Computed values

MgMoN₂ [P6₃/mmc], 12 GPa by PBEsol => computed electronic band gap 0.83 eV
SrCu₃Zn₂ [P6/mmm], same cell size and shape as SrRh₃Zn₂ by PBEsol+SOC => computed electronic band gap 0.00 eV
GaAl3N4 [P-43m] by B3LYP => computed electronic band gap 5.30 eV [lab value: GaAl3N4 (alloy, P63mc): band gap = 5.2 eV (film, doped, 295 K, photoluminescence)]
MnAl [Pm-3m] by r2SCAN => computed electronic band gap 0.00 eV
CaMgS2 [Cmcm] by DSH => computed electronic band gap 4.68 eV
Cd₅ZnS₂Te₄ [P3m1] by HSE06 => computed electronic band gap 1.04 eV
NiSe [R-3m], same cell size and shape as NiTe by HSE06 => computed electronic band gap 0.00 eV
NaAlSe₂ [C2], -1.2% [010] uniaxial strain by RS-DDH => computed electronic band gap 4.95 eV
CaLu₂SbN [P4/mmm], same cell size and shape as CaLa₂SbN by HISS+SOC => computed electronic band gap 0.00 eV
zinc-blende ZnSe [F-43m], +2.25% uniaxial strain along [110] by GLLB-SC => computed electronic band gap 2.16 eV [lab value: ZnSe (F-43m): band gap = 2.7 eV (p-type)]
Zr₆In₃CAs₂ [Cm] by LDA => computed electronic band gap 0.00 eV
CaO₂ [Immm] by WC => computed electronic band gap 1.86 eV
IrNi2InB [P4/mmm] by LDA (VWN) => computed electronic band gap 0.00 eV
V₂Co [I4/mcm] by HSE03 => computed electronic band gap 0.00 eV
In2Ga2AlAs5 [I-4m2], -0.8% biaxial strain in the (001) plane by HSE06 => computed electronic band gap 1.10 eV
Cu₆AlGa [P-6m2] by r2SCAN => computed electronic band gap 0.00 eV
L12 Pt3Sn [Pm-3m], +1% biaxial strain in the (001) plane by r²SCAN+SOC => computed electronic band gap 0.00 eV
LiAuSn [P63/mmc] by HSE06 => computed electronic band gap 0.00 eV
Cu₄In₃GaO₈ [P-3m1] by r2SCAN => computed electronic band gap 0.70 eV
Rh₃CuAl₂ [P4/mmm] by PBEsol+DMFT => computed electronic band gap 0.00 eV
BaMgHfSe₄ [P4/nbm] by PBEsol => computed electronic band gap 2.48 eV
Cd₂N₂Se₃S₃ [P1] by HISS => computed electronic band gap 0.00 eV
ZrTiTa₂Mo₆ [Amm2], (001) plane strained biaxially by -1.5% by r²SCAN+SOC => computed electronic band gap 0.00 eV
TiSi2C3 [P3m1] by HLE17 => computed electronic band gap 1.30 eV